## PtEr [Pnma]
DFT-r2SCAN results
unscreened free-carrier plasma energy ħω_p: 4.13 eV
minimum unscreened ħω_p over polarizations: 3.37 eV
lowest-energy plasmon: 13.61 eV
fraction of incident sunlight absorbed by an opaque specimen: 44 %
VLT (10 nm film): 33 %
hyperbolic bandwidth: 0.00 eV

## GaSiAsS [P3m1]
r²SCAN+rVV10 results
Ga 4s electron count per atom (filled states): 1.1
VBM-referenced center of mass of the occupied Ga 4s partial DOS: -7.67 eV
Ga 4p electron count per atom (filled states): 1.7
Si 3p electron count per atom (filled states): 2.6
As 4s electron count per atom (filled states): 1.6
VBM-referenced center of mass of the occupied As 4s partial DOS: -10.64 eV

## Rb2Th(AsO4)2 [P21/c]
r²SCAN shifted to the HSE06 gap results
E_onset (direct absorption, α = 1/μm): 6.38 eV
computed excess of the optical onset over the energy gap: 0.22 eV
E_onset (direct absorption, α = 10/μm): 6.94 eV
589 nm absorption coefficient due to k-conserving transitions: 0.00 per μm
ideal solar cell efficiency for a 0.5 μm thick absorber with direct absorption only: 0.0 %

## Pt3Pd4V [Pmmn]
DFT-r2SCAN results
ΔHf: -0.26 eV atom⁻¹

## Ga3Dy [P63/mmc]
DFT-r2SCAN results
nearest-neighbour Ga–Ga distance: 2.63 Å
closest Dy–Ga contact distance: 2.97 Å

## K4TlAt5 [I4/mmm]
r²SCAN+rVV10 results
Vzz at the Tl nucleus: -0.058 ×10²¹ V/m²
EFG asymmetry parameter η at the Tl site: 0.00

## CoSc6P2 [P-62m]
DFT-r2SCAN results
Sc 3d electron count per atom (filled states): 1.9
band center ε_3d − EF of occupied Sc states: -1.77 eV
Co 3d electron count per atom (filled states): 7.9
band center ε_3d − EF of occupied Co states: -1.94 eV
P 3p electron count per atom (filled states): 4.1
band center ε_3p − EF of occupied P states: -3.69 eV

## RhSrGeN [P4/nmm]
DFT-r2SCAN results
plasma energy: 1.97 eV
square root of the mean-square Fermi velocity: 4.64 ×10⁵ m/s
figure of merit ρ0λ: 64.5 ×10⁻¹⁶ Ω m²
minimum plasma frequency: 1.21 eV
highest plasma frequency ωp in any direction: 2.25 eV
product of bulk resistivity and mean free path (ρ0λ) along the optimal axis: 52.0 ×10⁻¹⁶ Ω m²

## CoPt2Zn [Cmmm]
DFT-r2SCAN results
DOS at EF with SOC: 0.42 per eV per atom
atomisation energy per atom including spin-orbit effects: 4.44 eV atom⁻¹

## BaMo2O12P2 [P21/c]
DFT-r2SCAN results
energy offset between the first and second valence bands: 0.00 eV

## CdCaSrO2Cl2 [Cm]
DFT-r2SCAN results
conduction-band effective mass along the bc-plane normal: 0.46 m0
effective electron mass in the b direction: 0.48 m0
electron m* (∥ c): 0.49 m0

## Cs2Sc2TeSe3 [P3m1]
r²SCAN+rVV10 results
Vzz at the Te nucleus: 0.42 ×10²¹ V/m²
EFG asymmetry parameter η at the Te site: 0.00

## ScCuOS [P4/nmm]
r²SCAN shifted to the HSE06 gap results
ordinary refractive index at 589 nm: 2.91
n (E ∥ c, λ = 589 nm): 2.83

## InIrMg2 [I-4m2]
DFT-r2SCAN results
Vzz at the In nucleus: -5.62 ×10²¹ V/m²
EFG asymmetry parameter η at the In site: 0.00
absolute value of eQV_zz/h at the indium nucleus: 105 MHz
In NQR frequency ν_NQR (highest line): 17.5 MHz

## PtRh2W [Ama2]
DFT-r2SCAN results
optical dielectric constant (real part, 633 nm): 17
absorptive part ε2 of the complex permittivity for 633 nm light: 41

## SrCaN [P21/m]
r²SCAN+rVV10 results
elastic tensor component C46: -1.2 GPa

## C5H5ClCuN2O3 [C2/c]
r²SCAN+rVV10 results
atomic volume: 10.4 Å³/atom
lab value: volume = 11.11 Å³/atom (293 K, diffraction)

## VNiPt4 [Cmmm]
DFT-r2SCAN results
net magnetization: 0.17 Bohr magnetons per atom

## Cs2Pd(NO2)2Cl2 [P-1]
DFT-HSE06 results
computed energy gap: 4.01 eV

## PuRb2Cs2O6 [C2/m]
r²SCAN shifted to the HSE06 gap results
RI at 589 nm (vibration direction 9° from a): 1.86
n (λ = 589 nm, E nearly ⊥ ab): 1.89
index of refraction along b at a wavelength of 589 nm: 1.90

## Y2PdPt3Al4 [P-4m2]
DFT-r2SCAN results
Y 4d electron count per atom (filled states): 1.9
band center ε_4d − EF of occupied Y states: -2.56 eV
Pd 4d electron count per atom (filled states): 9.3
band center ε_4d − EF of occupied Pd states: -3.78 eV
Pt 5d electron count per atom (filled states): 9.0
band center ε_5d − EF of occupied Pt states: -3.97 eV

## Sc6GeSe5 [C2/m]
DFT-r2SCAN results
average Bader charge of Sc: 1.60 e
average Bader charge of Ge: -2.07 e
average Bader charge of Se: -1.51 e

## La3AsO6 [Cmc21]
DFT-r2SCAN results
electron m* (∥ c): 3.3 m0
electron effective mass along the a axis: 4.2 m0
effective electron mass in the b direction: 6.0 m0

## ordered CuSe1.5S0.5 [Pm]
DFT-r2SCAN results
optical dielectric constant (real part, 633 nm): 2.9
absorptive part ε2 of the complex permittivity for 633 nm light: 4.0